DFT results

Cu2SiS3 (0 0 1) surface in P2_1/c, monoclinic by r²SCAN => E_surf 0.29 J/m²
Ag2HgGeS4 in I-42m, tetragonal by r2SCAN+rVV10 => formation energy from the elements -0.27 eV/atom
Bi3SbTe6 in R3m by r2SCAN+rVV10 => net magnetization 0.00 μB/atom
InZr3N2 (indium zirconium nitride) in P6_3/mmc, hexagonal, (10-12) surface by r²SCAN => vacuum work function 3.26 eV
Na2Er2B2SeO10 in P2_1/c, monoclinic by r²SCAN => ρ 5.53 g cm⁻³, energy relative to competing phases 94 meV per atom
KNi2Ga9 intermetallic in P-62m, hexagonal, spin-orbit: if heavy by r2SCAN with the coupling to phonons => γ (r2SCAN, with SOC correction if any) 15.51 mJ/(mol K²)
InAlSb2 (indium aluminum antimonide) in P-4m2, tetragonal by r²SCAN => ρ 4.98 g cm⁻³, energy relative to competing phases 9 meV per atom, atomisation energy per atom 3.02 eV/atom
Ba2CuUO6 (barium copper uranium oxide) in I4/m, tetragonal, (1 1 2) surface by r²SCAN => E_vac − E_VBM 5.31 eV
Pt2ZnGa in P4/mmm by r2SCAN+rVV10, with independent particles => 193 nm k value of the film 1.95, n (film, λ = 193 nm) 2.13, thickness needed to block 193 nm light to OD 3 54 nm
MgGeAs2 (magnesium germanium arsenide) in I-42d, tetragonal by r²SCAN => mean atomic volume 24.6 A^3/atom
Al9Si2O16(BO3) in Cm, monoclinic by r²SCAN => formation energy from the elements -3.19 eV/atom
La2CdGe3 (lanthanum cadmium germanide) in Pnma, orthorhombic by GGA-PBEsol => mean atomic volume 24.2 A^3/atom
Gd2MgO4 (gadolinium magnesium oxide) in Pnma, orthorhombic by r²SCAN => frequency of the lowest-lying optic mode at the zone centre 49 1/cm
Rb2K12Se7 (rubidium potassium selenide) in R-3, rhombohedral, temperature: 300 by r²SCAN => phonon thermal conductivity along the c axis at room temperature from r2SCAN Boltzmann transport calculations 1.57 W/(m K)
ScNbGe (scandium niobium germanide) in P4/nmm, tetragonal by r²SCAN (remark: the magnetic order is undecided) => net magnetization 0.21 μB/atom
chalcopyrite silver aluminum telluride, carriers: electrons by PBEsol, with HSE06's band energies => electron mobility μ_e along the most favorable axis, from full electron–phonon matrix elements 1300 cm²/(V s), electron mobility perpendicular to the c axis in a tetragonal, trigonal or hexagonal crystal 1200 cm²/(V s), electron mobility μ_n parallel to c (tetragonal, trigonal or hexagonal symmetry) 1300 cm²/(V s), μ_w (n-type) 65 cm²/(V s), electron momentum relaxation time 100 fs, magnitude of the Seebeck coefficient at an electron concentration of 10¹⁸ cm⁻³ in that model 220 uV/K
Pr2O2Se (praseodymium oxyselenide) in P-3m1, trigonal by G0W0@r2SCAN (remark: 4f levels left out) => theoretical minimum direct G0W0 band gap without excitonic effects 4.21 eV
C49 zirconium disilicide by G0W0@r2SCAN => inelastic lifetime τ of 2 eV electrons in the G0W0 approximation 14.2 fs, λ_IMFP of electrons at an energy of 2 eV (G0W0) 7.5 nm, λ_IMFP of electrons at an energy of 5 eV (G0W0) 1.4 nm, inelastic lifetime τ of 2 eV holes in the G0W0 approximation 17.8 fs, hole λ_inel (2 eV, G₀W₀) 8.0 nm
Sc2O3 (scandium oxide) in R-3c, rhombohedral, temperature: 300 by r²SCAN => r2SCAN Boltzmann-transport lattice thermal conductivity κ_l along the best-conducting direction at room temperature 15.82 W/(m K), mean κ_lat at room temperature with no phonon–isotope scattering (r2SCAN phonon BTE) 15.79 W/(m K), 4-phonon to total scattering rate ratio for heat-carrying modes (phonon BTE, r2SCAN, 300 K) 3.5 %, phonon mean free path at 50% cumulative lattice thermal conductivity at room temperature (BTE, r2SCAN) 51.6 nm, κ_L along a at room temperature (BTE, r2SCAN) 15.82 W/(m K), r2SCAN lattice thermal conductivity κ_L in the b direction at room temperature from the phonon Boltzmann equation 15.82 W/(m K); vs observed: Sc2O3 (Ia-3): thermal conductivity = 17 W/(m K) (polycrystal, 300 K)
As6O6S2 in P-1, triclinic by r2SCAN, intrinsic part, bands filled at 300 K => unconventional spin Hall conductivity (r²SCAN, spin polarisation along the spin flow) 0 ħ/e S/cm, spin Hall conductivity (r2SCAN) 1 ħ/e S/cm
Pb3As2 (lead arsenide) in R-3m, rhombohedral by r2SCAN+rVV10 => mean atomic volume 28.6 A^3/atom
Fe4AlGe (iron aluminum germanide) in F-43m, cubic, double counting: fixed, bands: r2scan, kelvin: 600, wavelength: 5000 by r2SCAN+DMFT at 600 K with a fixed double counting, paramagnetic, from the conductivity under 0.5 eV => effective plasma frequency ω_p from the DMFT optical spectral weight below 0.5 eV 4.42 eV
Sc3Cu4Ge4 (scandium copper germanide) in Immm, orthorhombic, (1 2 1) surface by r²SCAN => E_surf 1.31 J/m²
CaSnN2 (calcium tin nitride) in Pna2_1, orthorhombic by TASK => theoretical difference between the minimum direct gap and the fundamental gap with the TASK functional 0.00 eV
Tb2SbN in P4/nmm, tetragonal by r2SCAN+rVV10 => shear elastic modulus 23 GPa, E 63 GPa
LaCoNi4 intermetallic in Cmmm, orthorhombic by Meep, on r2SCAN => contrast for dense lines and spaces on the mask 93.0 %, mask-induced best-focus difference between two pitches 13.2 nm
Y5Si2Sb2 in Cmce, orthorhombic by r²SCAN => ρ 5.26 g cm⁻³, energy relative to competing phases -8 meV per atom, atomisation energy per atom 4.97 eV/atom, electronic DOS g(E_F) 0.69 per eV per atom
Hg2BeTe3 (mercury beryllium telluride) in Cmc2_1, orthorhombic by AMSET without the carriers' screening of phonons (r2SCAN's bands fitted to HSE06's, with spin-orbit coupling) => maximum n-type power factor along the best axis at 600 K (AMSET) 5.9 μW/(cm K²), electrical conductivity at an electron concentration of 10¹⁹ cm⁻³ and 600 K (AMSET) 272 S/cm, μ_e (n = 10¹⁹ cm⁻³, 600 K, AMSET) 170 cm²/(V s)
Zr4Rh7Si6 (zirconium rhodium silicide) in Im-3m, cubic by isotropic Eliashberg theory in r2SCAN => T_c (iso. Eliashberg, r2SCAN, incl. any SOC correction) 0.2 K
PbTi2O6 (lead titanium oxide) in Pbcn, orthorhombic by r2SCAN with the gap of HSE06, with independent particles => maximum principal long-wavelength index of refraction 2.46, single-oscillator energy E_0 6.2 eV
hexagonal YPdAl in P-62m by r²SCAN => shear elastic modulus 27 GPa, E 74 GPa
Cu2ZnIn2S5 (copper zinc indium sulfide) in C222_1, orthorhombic by r²SCAN => mean atomic volume 20.8 A^3/atom